DFT results

ordered InP<sub>0.2</sub>As<sub>0.4</sub>Sb<sub>0.4</sub> (space group #44) was studied in PBEsol, where its lowest optical phonon at the zone centre (negative if imaginary) equals 37.24 cm⁻¹. A (110)-oriented surface of AlNiSc<sub>2</sub> (space group #123) (4.5 Å thick) was studied in LDA, where its computed band gap equals 0.00 eV. Zn<sub>12</sub>CoMg (space group #12) was studied in r2SCAN, where its density of states within about 0.4 eV of the Fermi level equals 0.249 states/eV per atom. Within LDA, a neutral Pd vacancy defect (Vac<sub>Pd</sub>) in PdRu<sub>3</sub>Sc<sub>4</sub> (space group #123) (32 atoms/cell) is found to have a density of states within about 0.4 eV of the Fermi level of 0.645 states/eV per atom. A (101)-oriented surface of In<sub>2</sub>FeS<sub>4</sub> (space group #121) (14.8 Å thick) was studied in PBEsol, where its mean distance to the nearest neighbour equals 2.302 Å, its distance between the film's outermost nuclei equals 13.68 Å and its shortest distance between two atoms equals 2.194 Å. A (110)-oriented surface of Ru<sub>3</sub>Sc<sub>4</sub>Si (space group #123) (9.1 Å thick) was studied in optB88-vdW (remark: doubtful: it includes the strain energy of another functional's geometry), where its surface energy equals 1.90 J/m2. Within HSE06, GaB7In4P8As4 (space group Fmm2) is found to have a computed band gap of 0.52 eV. Within rMS-RPBEl, a neutral Mo vacancy defect (Vac<sub>Mo</sub>) in Mo<sub>4</sub>ZrY (space group #216) (24-atom cell, μ<sub>i</sub> = μ<sub>i</sub>(pure element)) is found to have a formation energy of 3.18 eV. Within r2SCAN+rVV10, the (110) surface of SrO2 (space group Immm) (9.1 Å film) is found to have an electron affinity of 1.29 eV. Within r2SCAN, a substitutional Zn impurity at the Ni site (Zn<sub>Ni</sub>) (site 1 of 4) in Ni<sub>8</sub>Mn<sub>3</sub>Sc (space group #156) (on 1 of 24 sublattice sites) is found to have a lattice constant a of 4.739 Å, a lattice constant c of 7.676 Å, a mean distance from the doped site to its 6 nearest neighbours of 2.378 Å and a change in volume per atom of 0.605 %. A (010)-oriented surface of NbMo<sub>2</sub>TiC<sub>4</sub> (space group #12) (4.6 Å thick) was studied in r2SCAN+SOC (remark: doubtful: it includes the strain energy of another functional's geometry), where its surface energy equals 3.11 J/m2. Measurements on undoped In2S3 (I41/amd) find a band gap of 2.12 eV (powder, optical characterisation). Within HSE06, a substitutional Al impurity at the In site (Al<sub>In</sub>) in ε-In<sub>2</sub>S<sub>3</sub> (on 1 of 12 sublattice sites) is found to have a computed widest gap near the Fermi level of 1.613 eV and a computed gap between filled and empty levels of 1.613 eV. Within PBEsol, a neutral Ga vacancy defect (Vac<sub>Ga</sub>) in GaAuBa<sub>3</sub> (space group #69) (30-atom cell, μ<sub>i</sub> = μ<sub>i</sub>(pure element)) is found to have a formation energy of 1.66 eV. A substitutional Bi impurity at the Ge site (Bi<sub>Ge</sub>) in Zn<sub>2</sub>GeO<sub>4</sub> (space group #148) (on 1 of 6 sublattice sites) was studied in PBEsol, where its net spin moment of the cell equals 0.926 μB and its largest spin moment on one atom equals 0.189 μB. Within SevenNet-l3i5 (machine-learned potential), a neutral B vacancy defect (Vac<sub>B</sub>) in CaB<sub>2</sub>NbO<sub>6</sub> (space group #148) (40-atom cell, μ<sub>i</sub> = μ<sub>i</sub>(pure element)) is found to have a formation energy of 0.38 eV. Within r2SCAN, neutral Mg on the Ta site (Mg<sub>Ta</sub>) in Ru<sub>2</sub>TaMg (space group #225) (32 atoms/cell) is found to have a mean outward shift of the defect site's first shell of neighbours of 0.033 Å and a largest shift of a host atom of 0.033 Å. Within r2SCAN+rVV10, a substitutional Sn impurity at the Sb site (Sn<sub>Sb</sub>) (5-fold site) in Ni<sub>4</sub>PtLa<sub>2</sub>Sb<sub>3</sub> (space group #21) (on 1 of 9 sublattice sites) is found to have a substitution energy of 0.60 eV. Within LDA, a (001)-oriented surface of Cu<sub>4</sub>Y<sub>3</sub>Si<sub>2</sub> (space group #12) (7.7 Å thick) is found to have a density of states within about 0.2 eV of the Fermi level of 0.527 states/eV per atom. Within HISS, Zr2CrN3 (space group Immm) is found to have a computed band gap of 0.00 eV. The (11-20) surface of ZrNiSi (space group P63mc) (6.0 Å film) was studied in PBEsol (remark: doubtful: the cells may differ in a second way, such as a distortion that only some of them made, so their differences needn't come from the stated change), where its work function equals 4.35 eV. Within r2SCAN+SOC, a (100)-oriented surface of WTa<sub>2</sub>B<sub>2</sub> (space group #127) (9.1 Å thick) is found to have a work function of 4.26 eV. The (010) surface of Rb2HOCl (space group P21/m) (8.8 Å film) was studied in r2SCAN, where its ionization energy equals 4.92 eV. The (11-20) surface of RuPt (space group P-6m2) (5.5 Å film) was studied in rMS-RPBEl, where its surface energy equals 2.55 J/m2. A substitutional Pb impurity at the W site (Pb<sub>W</sub>) in WGe<sub>2</sub> (space group #139) (11.1% Pb doping) was studied in r2SCAN+SOC, where its density of states within about 0.4 eV of the Fermi level equals 0.271 states/eV per atom. The (11-20) surface of TiS (space group P63/mmc) (11.2 Å film) was studied in r2SCAN, where its mean distance to the nearest neighbour equals 2.410 Å, its distance between the film's outermost nuclei equals 10.16 Å and its shortest distance between two atoms equals 2.298 Å. Within MACE-MPA-0+D3(BJ) (machine-learned potential), CsLiSnCl6 (space group P312) (remark: without LO-TO splitting) is found to have a highest zone-center phonon frequency of 317 cm-1. In the lab, Pt3Te4 (R-3m) shows a = 3.987, c = 35.361 Å (powder X-ray diffraction). Within r2SCAN+D3(BJ), mitrofanovite Pt3Te4 (space group R-3m) is found to have a lattice constant a of 3.993 Å and a lattice constant c of 35.86 Å. Neutral He in an interstitial position (He<sub>i</sub>) in LaBSiO<sub>5</sub> (space group #144) (24-atom cell, μ<sub>i</sub> = μ<sub>i</sub>(pure element)) was studied in AM05 (remark: doubtful: it includes the strain energy of another functional's geometry), where its formation energy equals 0.99 eV. A (110)-oriented surface of AgAu<sub>4</sub>Nb (space group #123) (6.1 Å thick) was studied in r2SCAN, where its work function equals 4.60 eV. A (110)-oriented surface of SnAgPd<sub>2</sub> (space group #225) (9.0 Å thick) was studied in HSE06, where its computed band gap equals 0.00 eV. A neutral Ta vacancy defect (Vac<sub>Ta</sub>) (site 4 of 4) in WTa<sub>4</sub>Te<sub>10</sub> (space group #8) (45 atoms/cell) was studied in mBEEF, where its density of states within about 0.4 eV of the Fermi level equals 0.610 states/eV per atom. Within PET-OMat-S (machine-learned potential), Ru substituting for Ir in BaIrNiSi2 (space group I-4m2) (1 in 5) is found to have a substitution energy of 0.36 eV.